At the B1WC level, copper aluminum bromide (CuAlBr4) (space group I-4) (constrained to the CuGaBr4 lattice) shows a calculated band gap of 4.03 eV. Experimentally, unstrained CuAlBr4 (P-42c) has an optical gap of 4.39 eV (powder, diffuse reflectance onset).
At the LDA level, HgMgSeTe (space group Pmn2_1) (remark: doubtful: it includes the strain energy of another functional's geometry) shows an energy of formation of -0.63 eV per atom.
According to r²SCAN, H-type La2Si2O7 (space group P-1) (uniaxial strain ε = -1.5% along [010]) has a lattice constant a of 6.834 Å, a lattice constant b of 6.772 Å, a lattice constant c of 12.55 Å, a density of 5.145 g/cm³, a mean distance to the nearest neighbour of 1.763 Å and a shortest distance from Si to its first shell of neighbours of 1.598 Å. When La2Si2O7 (P-1) is measured, a = 6.811, b = 6.866, c = 12.502 Å (single crystal, single-crystal diffraction, on the paper's own axes). When unstrained La2Si2O7 (type G (pseudo-orthorhombic, P21/n), P21/c) is measured, the density is 4.71 g/cm³ (powder, X-ray density).
According to r²SCAN, CuAl3As2Te2 (space group P-4m2) has a bulk modulus of 66 GPa.
According to HSE, Zn4Si3GeO12 (space group P-1) (at 10 GPa) has a longest distance from O to its first shell of neighbours of 2.137 Å and a change in volume of -3.439 %.
According to GGA-PBEsol, MgZr2Pt9 intermetallic (space group P4/mmm) ((110) biaxial strain, ε = +2%) has a volume of 16.0 Å³ per atom.
At the HSE level, tin copper telluride (Sn6CuTe2) (space group P-62m) shows a calculated band gap of 0.00 eV.
According to PET-MAD-S 1.6+D3(BJ) (machine-learned potential), hafnium sulfide (HfS3) (space group Cmcm) (under biaxial strain of +2% in the (010) plane, other dimensions fixed) has an energy relative to the unstrained cell of 6.933 meV/atom and a mean in-plane stress, positive in tension of 2.599 GPa.
According to GGA-PBEsol, Cd6S5Te (space group R3) (uniaxial strain ε = +1% along [1-100]) has a mean electron mass of 0.10 electron masses.
At the LDA level, C5H10N10O2 (space group P-1) (at 0.5 GPa) (remark: doubtful) shows a hole mass (harmonic mean over directions) of 4.796 m_e.
According to HSE06+D3, C2Cl4N3P (space group Cmcm) (uniaxial strain ε = -3% along [001]) has a lattice constant a of 7.285 Å, a lattice constant b of 12.94 Å, a lattice constant c of 8.504 Å, a density of 1.979 g/cm³, a mean distance to the nearest neighbour of 1.552 Å and a shortest distance from Cl to its first shell of neighbours of 1.719 Å.
At the GGA-PBEsol level, Ta8Co3NiAl12 intermetallic (space group R-3m) (at 7.5 GPa) shows a calculated band gap of 0.00 eV.
According to r²SCAN, TaTiCo3Cu intermetallic (space group R3m) (uniaxial strain ε = +1.6% along [0001]) has a volume of 12.5 Å³ per atom.
At the LDA level, TiNi2Al intermetallic (space group P4/mmm) shows a density of states within about 0.2 eV of the Fermi level of 0.896 states/eV per atom and a mean Fermi velocity of 3.057 10⁵ m/s.
At the MACE-MPA-0 (machine-learned potential) level, InAlB2N4 (space group I-42m) shows a volume of 9.2 Å³ per atom.
At the r²SCAN level, SrMg4O5 (space group C2/m) shows a mean electron mass of 0.39 electron masses.
At the HSE level, Hf2FeNi9 intermetallic (space group P4/mmm) shows a volume of 12.2 Å³ per atom.
According to GGA-PBEsol, sodium magnesium antimonide (NaMgSb) (space group P4/nmm) has a mean electron mass of 0.40 electron masses.
At the HSE level, sodium silver cobalt chloride (Na2AgCoCl6) (space group P-3m1) shows a calculated band gap of 2.50 eV.
At the HSE12s level, Ni5Cu7 (space group Cmmm) (remark: doubtful) shows a volume of 12.3 Å³ per atom.
At the PBEsol+D3(BJ) level, BaHgSn (space group P63/mmc) (remark: doubtful: it includes the strain energy of another functional's geometry) shows an energy of formation of -0.65 eV per atom.
According to r²SCAN+rVV10, molybdenum tungsten telluride (Mo3WTe8) (space group Imm2) has a lattice constant a of 3.547 Å, a lattice constant b of 28.42 Å, a lattice constant c of 6.143 Å, a density of 8.007 g/cm³, a mean distance to the nearest neighbour of 2.724 Å and a shortest distance from Te to its first shell of neighbours of 2.723 Å.
According to r²SCAN, yttrium titanium antimonide (Y5Ti3Sb8) (space group R-3m) has a density of states within about 0.4 eV of the Fermi level of 0.635 states/eV per atom.
According to r²SCAN, CuNbMo14 intermetallic (space group Cmmm) has a lattice constant a of 6.309 Å, a lattice constant b of 8.914 Å, a lattice constant c of 8.892 Å, a density of 9.961 g/cm³, a mean distance to the nearest neighbour of 2.704 Å and a shortest distance from Mo to its first shell of neighbours of 2.693 Å.
At the GGA-PBEsol level, yttrium scandium gallium nitride (Y2ScGaN4) (space group I-4m2) shows a median energy of the optical transitions of 3.894 eV.
According to PET-MAD-S 1.6 (machine-learned potential), Ca3Ag2Ga intermetallic (space group P4/mmm) (remark: without LO-TO splitting) has a top optical phonon of 180 cm⁻¹.
At the PET-OMat-S (machine-learned potential) level, molybdenum vanadium oxide (MoV3O8) (space group P2/m) (remark: doubtful: it relaxed to a cell whose proportions differ from the given one's by over 8%) shows a volume of 10.7 Å³ per atom.
According to CHGNet 0.3.0 (machine-learned potential), IrAl2 intermetallic (space group Fm-3m) (uniaxial strain ε = -2% along [111]) has a volume of 17.2 Å³ per atom.
According to GGA-PBEsol, copper selenide (Cu4Se) (space group P-42_1c) has an energy of formation of 0.21 eV per atom.
According to GGA-PBEsol, manganese titanium antimonide (MnTiSb2) (space group P-3m1) (parallel magnetic moments) has a net moment of 0.81 μB per atom.
At the B3LYP level, B2Cl3I3 (space group P-6) (at 0.5 GPa) shows a calculated band gap of 3.96 eV.
At the rev-vdW-DF2 level, Ti3NbSe8 (space group P-3m1) shows a density of 5.600 g/cm³, a mean distance to the nearest neighbour of 2.568 Å, a lattice constant a of 3.508 Å, a lattice constant c of 24.17 Å and a mean distance from the Nb site to its 6 nearest neighbours of 2.616 Å.